| formula | symmetry | case | method | remark | result | experiment |
|---|---|---|---|---|---|---|
| cubic ZrN(100) grown on hexagonal Hf$_{2}$S(10$\bar{1}$2) | - | - | r2SCAN+rVV10 | - | work of separation 3.12 J/m²; shortest distance across 2.07 Å; contact potential -1.75 eV | - |
| Al3Cd on amorphous Al2O3 | - | - | r2SCAN meta-GGA | a learned potential made the glass; this method failed a lab check: effective work function on HfO₂ | effective work function 3.61 eV | - |
| CaCu$_{2}$O$_{4}$ | I4$_{1}$/a, No. 88 | - | r2SCAN meta-GGA | - | energy of formation -1.50 eV/atom | - |
| fcc Pt(110) grown on cubic Si(110), lattice match 4 | - | - | r2SCAN+rVV10 | - | shortest distance across 2.24 Å; interface dipole 0.528 eV | - |
| hexagonal BN(0001)/tetragonal CuGaS$_{2}$(101) heterointerface | - | - | r2SCAN+rVV10 with HSE06 band edges | - | valence offset (film less substrate) -0.686 eV; conduction offset (film less substrate) 2.65 eV | - |
| TeO3 | P6322 | - | HSE06 hybrid DFT | or more | least vertical distance from the electrons' band to the next, near its edge, in HSE06 3 eV; least vertical distance from the electrons' band to the next, near its edge, in HSE06, up to 5 eV 5.00 eV | - |
| orthorhombic Ru$_{5}$Si$_{3}$(110) grown on cubic TlBr(110) | - | - | r2SCAN+rVV10 | this method failed a lab check: work of separation | work of separation 1.32 J/m² | - |
| single-layer ZrSe$_{2}$ in contact with RuO$_{2}$(110) | - | - | r2SCAN+rVV10 | - | unrelaxed work of separation 0.350 J/m²; spacing 2.33 Å; work function of the contact 5.47 eV; change of vacuum level on adding the sheet 0.0583 eV | - |
| Cu$_{2}$GaAlO$_{4}$ | P2/m, No. 10 | - | DD-RSH-CAM with spin-orbit coupling | - | computed band gap 3.76 eV | CuAl0.5Ga0.5O2 (alloy, R-3m): band gap 2.84 eV (optical absorption) |
| α-Ta(100) grown on cubic CaO(100) | - | - | r2SCAN+rVV10 | this method failed a lab check: work of separation | work of separation 2.51 J/m² | - |
| cubic NaF(100) grown on orthorhombic YCuS$_{2}$(100) | - | - | r2SCAN+rVV10 | - | work of separation 0.491 J/m²; shortest distance across 2.17 Å; interface dipole -2.26 eV | - |
| hexagonal Ta$_{2}$AlC(0001) grown on hexagonal AlN(0001)B, lattice match 2 | - | - | r2SCAN+rVV10 | this method failed a lab check: work of separation | work of separation 4.84 J/m² | - |
| Fm-3m CsF(100) on I4/mmm Ba2SnO4(001) | - | - | r2SCAN+rVV10 | - | work of separation 0.791 J/m²; shortest distance across 2.72 Å; interface dipole -0.838 eV | - |
| NaNbO$_{3}$/NaSbO$_{3}$ on a (001) NaTa$_{0.5}$Sb$_{0.5}$O$_{3}$ substrate | - | - | a dielectric-dependent hybrid+SOC | this method failed a lab check: barrier for electrons | electron barrier from the first layer into the second -0.574 eV | - |
| B33 HfNi | Cmcm, No. 63 | partner: GaN(10-10) | r2SCAN+rVV10 | - | work of adhesion to GaN(10−10) by r2SCAN+rVV10 2.78 J/m²; wetting ratio with GaN(10−10) by r2SCAN+rVV10 0.67; energy of the interface with GaN(10−10) by r2SCAN+rVV10 1.38 J/m² | - |
| In$_{2}$AsP(001) contacted by ScSi | - | - | r2SCAN with HSE06 band edges | this method failed a lab check: a barrier's change between two contacts on one III–V crystal; this method failed a lab check: a barrier's change between two nitrides or other such compounds on Si or Ge | electron barrier -0.156 eV; hole barrier 0.907 eV | - |
| AgNbO$_{3}$/SrSnO$_{3}$ on a (001) PrScO$_{3}$ substrate | - | - | a dielectric-dependent hybrid+SOC | - | hole barrier from the first layer into the second 1.40 eV; computed first layer's gap 2.21 eV; computed second layer's gap 4.33 eV | - |
| Im-3m Fe(110) on P3121 GaPO4(10-10) | - | - | r2SCAN+rVV10 | - | shortest distance across 2.02 Å; interface dipole 0.845 eV | - |
| cubic TiN(100) grown on hexagonal AlN(10$\bar{1}$0) | - | - | r2SCAN+rVV10 | this method failed a lab check: work of separation | work of separation 1.48 J/m² | - |
| cubic BaF$_{2}$(110)/orthorhombic Zn$_{2}$SnO$_{4}$(100) [spinel (110)] heterointerface | - | - | r2SCAN+rVV10 with HSE06 band edges | - | valence offset (film less substrate) -3.21 eV; conduction offset (film less substrate) 2.81 eV | - |
| cubic BP(110) grown on SiC(100) (F$\bar{4}$3m), lattice match 2 | - | - | r2SCAN+rVV10 | - | shortest distance across 1.58 Å; interface dipole -0.623 eV | - |
| LaMg$_{2}$Si$_{2}$ | P4/mmm, No. 123 | - | r2SCAN meta-GGA | - | volume 21.7 Å³/atom | - |
| cubic NaBr(100)/tetragonal AlInAs$_{2}$(001) [zincblende (100)] heterointerface | - | - | r2SCAN+rVV10 with HSE06 band edges | - | valence offset (film less substrate) -2.98 eV; conduction offset (film less substrate) 0.963 eV | - |
| Mg$_{4}$Zn$_{4}$TeS$_{7}$ | F$\bar{4}$3m, No. 216 | - | r2SCAN meta-GGA | - | bulk modulus 64 GPa | - |
| face-centered cubic Ag(111) grown on C49 ZrSi$_{2}$(021), lattice match 2 | - | - | r2SCAN+rVV10 | - | work of separation 2.13 J/m²; shortest distance across 2.42 Å; contact potential -0.250 eV | - |
| orthorhombic SrSn(010) contact to hexagonal AlN(10$\bar{1}$0) | - | - | r2SCAN+rVV10 with HSE06 band edges | this method failed a lab check: a barrier's change between two metals on one substrate | electron barrier 2.51 eV; hole barrier 3.13 eV | - |
| Fe$_{5}$Co$_{4}$Al | P4mm, No. 99 | - | r2SCAN meta-GGA | the magnetic order is undecided | largest atomic moment 3.06 μB; magnetisation 0.00 T; size of the spin polarisation at Fermi level 0.00 %; lead of parallel spins over the best other order -3.4 meV per magnetic atom | - |
| HfTa$_{3}$Ni$_{3}$Al$_{5}$ | Cm, No. 8 | - | r2SCAN meta-GGA | - | computed band gap 0.00 eV | - |
| Im-3m Fe(100) on Fd-3m ZnGa2O4(100) | - | - | r2SCAN+rVV10 | - | shortest distance across 1.90 Å; interface dipole -1.36 eV | - |
| rock-salt InTe(111) grown on cubic CdF$_{2}$(110), lattice match 3 | - | - | r2SCAN+rVV10 | - | shortest distance across 2.35 Å; interface dipole -0.0479 eV | - |
| cubic HoTl(111) contact to orthorhombic AlGaN$_{2}$(010) [wurtzite (10-10)] | - | - | r2SCAN+rVV10 with HSE06 band edges | this method failed a lab check: a barrier's change between two metals on one substrate; 4f levels left out | electron barrier 1.67 eV; hole barrier 2.72 eV | - |
| Ta$_{2}$N$_{3}$F | C2/m, No. 12 | - | r2SCAN meta-GGA | - | volume 13.7 Å³/atom | - |